First-principles data

1. BaNb2O6 (C2221): HSE06 calculated Eg (direct) 4.50 eV, bandgap calculated with spin–orbit coupling (SOC) 4.44 eV [lab value: band gap = 3.84 eV (powder, diffuse reflectance), band gap = 3.77 eV (powder, diffuse reflectance)]
2. In₂GeTe₄ (I4̄): HSE06 with spin-orbit coupling HSE06 direct–fundamental gap difference including SOC 0.52 eV, HSE06 band gap reduction due to spin-orbit coupling 0.06 eV
3. Pb₂ZnCdAs₄ (I4̄): HSE06 calculated energy gap 0.00 eV
4. Nb₄KO₅F (P4/mmm), double counting: following, kelvin: 600: r2SCAN+DMFT at 600 K, paramagnetic DMFT spectral gap in the paramagnetic state 0.0 eV, m*/m_DFT from DMFT 1.10